Computed values

crystal  symmetry  method  volume per atom [Å3/atom]  experimental value
Ni₇Pt₂Mn₂  C2/m, #12  MACE-MPA-0 (machine-learned potential)  12.2  -
GaInSSe  Cm, #8  rev-vdW-DF2  24.0  -
Pt₃W₂ReHf₆  Cmmm, #65  HSE06 hybrid DFT  18.0  -
alpha-cristobalite SiO₂  -  BKS (force field)  13.2  volume 14.27 Å³/atom (diffraction)
SnGeTe₂  R3m, #160  rev-vdW-DF2  31.1  -
Hf₃Co₂Ge₄  C2/m, #12  PET-OMat-S (machine-learned potential)  16.3  -
CdZn₃Pt₂Pd₆  I4mm, #107  PET-OMat-S (machine-learned potential)  15.3  -
NaAg3ZrSeS3  R3m  r2SCAN meta-GGA  25.9  -